First-principles data

Calculations on In2 N5 Sc3 (space group No. 139) ((001) biaxial strain, ε = +1.5%) with PBE yield an a-axis lattice constant of 3.293 angstrom, a c lattice constant of 22.76 angstrom, a density ρ of 5.848 g/cm^3, a mean distance to the closest neighbouring atom of 2.245 angstrom, a d_min(N–first shell) of 2.182 angstrom and a maximum distance from N to its first-shell neighbors of 2.347 angstrom.

With r²SCAN, we obtain for Ba1 Ca1 Mg4 P4 (space group No. 10) ((100) biaxial strain, ε = +1%) an a-axis lattice constant of 7.266 angstrom, a lattice parameter b of 4.339 angstrom, a c lattice constant of 7.529 angstrom, a density ρ of 2.788 g/cm^3, a mean distance to the closest neighbouring atom of 2.696 angstrom and a d_min(Ba–first shell) of 3.195 angstrom.

Measurements on C1 Si1 (α, P63mc) find a density of 3.2 g/cm³ (ceramic, sintered). With PBEsol, we obtain for C1 Si1 (space group No. 186) an a-axis lattice constant of 3.080 angstrom, a c lattice constant of 40.31 angstrom, a density ρ of 3.216 g/cm^3, a mean distance to the closest neighbouring atom of 1.886 angstrom, a d_min(Si–first shell) of 1.885 angstrom and a maximum distance from Si to its first-shell neighbors of 1.895 angstrom.

Calculations on Mo1 Si6 W2 (space group No. 21) (uniaxial strain ε = +1.6% along [100]) with PBE yield an a-axis lattice constant of 4.690 angstrom, a lattice parameter b of 7.995 angstrom, a c lattice constant of 6.605 angstrom, a density ρ of 8.475 g/cm^3, a mean distance to the closest neighbouring atom of 2.573 angstrom and a d_min(Si–first shell) of 2.567 angstrom.

Calculations on HfTi5Si6 (space group Pmmm) (at 10 GPa) with r²SCAN yield an a-axis lattice constant of 3.628 angstrom, a lattice parameter b of 4.075 angstrom, a c lattice constant of 11.32 angstrom, a density ρ of 5.816 g/cm^3, a mean distance to the closest neighbouring atom of 2.602 angstrom and a d_min(Ti–first shell) of 2.577 angstrom.

Measurements on NiCrO4 (Cmcm) find a = 5.484, b = 8.22, c = 6.127 Å (diffraction, on the paper's own axes). Calculations on NiCrO4 (space group Cmcm) (+0.8% biaxial strain in the (001) plane) with LDA yield an a-axis lattice constant of 5.427 angstrom, a lattice parameter b of 7.927 angstrom, a c lattice constant of 5.891 angstrom, a density ρ of 4.579 g/cm^3, a mean distance to the closest neighbouring atom of 1.695 angstrom and a d_min(Ni–first shell) of 1.878 angstrom.

Calculations on C2 Nb1 V1 (space group No. 187) (at 10 GPa) with PBE yield an a-axis lattice constant of 2.924 angstrom, a c lattice constant of 5.481 angstrom, a density ρ of 6.868 g/cm^3, a mean distance to the closest neighbouring atom of 2.148 angstrom, a d_min(V–first shell) of 2.120 angstrom and a maximum distance from V to its first-shell neighbors of 2.120 angstrom.

With rev-vdW-DF2, we obtain for Ge2 Sc2 Te5 (space group No. 164) (at 2 GPa) an a-axis lattice constant of 4.111 angstrom, a c lattice constant of 16.74 angstrom, a density ρ of 5.920 g/cm^3, a mean distance to the closest neighbouring atom of 2.887 angstrom, a d_min(Sc–first shell) of 2.823 angstrom and a maximum distance from Sc to its first-shell neighbors of 3.025 angstrom.

Calculations on AgLiO (space group P4/mmm) (at 2.5 GPa) with PBEsol yield an a-axis lattice constant of 2.878 angstrom, a c lattice constant of 4.116 angstrom, a density ρ of 6.373 g/cm^3 and a mean distance to the closest neighbouring atom of 2.043 angstrom.

With PBEsol, we obtain for Cd3 S3 Se2 Zn2 (space group No. 160) (uniaxial strain ε = -4.5% along [11̄00]) an a-axis lattice constant of 3.953 angstrom, a c lattice constant of 50.36 angstrom, a density ρ of 5.113 g/cm^3, a mean distance to the closest neighbouring atom of 2.412 angstrom, a d_min(Se–first shell) of 2.439 angstrom and a maximum distance from Se to its first-shell neighbors of 2.623 angstrom.

Experimentally, Co3S4 (Fd-3m) has a = 9.401 Å (linnaeite, spinel type, 298 K, X-ray diffraction) and a density of 4.86 g/cm³ (linneite, cubic). Calculations on spinel Co₃S₄ with PBEsol yield an a-axis lattice constant of 9.148 angstrom, a density ρ of 5.293 g/cm^3, a mean distance to the closest neighbouring atom of 2.129 angstrom, a d_min(Co–first shell) of 2.090 angstrom and a maximum distance from Co to its first-shell neighbors of 2.226 angstrom.

Calculations on Co1 Cr1 Si1 Zn1 (space group No. 216) (at 6 GPa) with PBE yield an a-axis lattice constant of 5.734 angstrom, a density ρ of 7.201 g/cm^3, a mean distance to the closest neighbouring atom of 2.483 angstrom and a Cr-site bond length averaged over the 8 nearest neighbours of 2.483 angstrom.

Calculations on Al2 In4 P5 Sb1 (space group No. 6) (uniaxial strain ε = -3% along [001]) with PBEsol yield an a-axis lattice constant of 7.227 angstrom, a lattice parameter b of 4.153 angstrom, a c lattice constant of 9.801 angstrom, a density ρ of 4.459 g/cm^3, a mean distance to the closest neighbouring atom of 2.449 angstrom and a d_min(Sb–first shell) of 2.610 angstrom.

With rev-vdW-DF2, we obtain for Ge2 S1 Se1 (space group No. 11) an a-axis lattice constant of 4.356 angstrom, a lattice parameter b of 3.789 angstrom, a c lattice constant of 10.75 angstrom, a density ρ of 4.797 g/cm^3, a mean distance to the closest neighbouring atom of 2.495 angstrom and a cell angle beta (conventional cell) of 90.63 deg.

Calculations on Co1 Fe1 S2 (space group No. 166) with PBEsol yield an a-axis lattice constant of 3.295 angstrom, a c lattice constant of 16.50 angstrom, a density ρ of 5.744 g/cm^3 and a mean distance to the closest neighbouring atom of 2.316 angstrom.

With PBE, we obtain for Al1 As1 I1 Na1 (space group No. 69) ((010) biaxial strain, ε = +1%) an a-axis lattice constant of 6.981 angstrom, a lattice parameter b of 11.04 angstrom, a c lattice constant of 11.83 angstrom, a density ρ of 3.667 g/cm^3, a mean distance to the closest neighbouring atom of 2.778 angstrom and a d_min(Na–first shell) of 3.395 angstrom.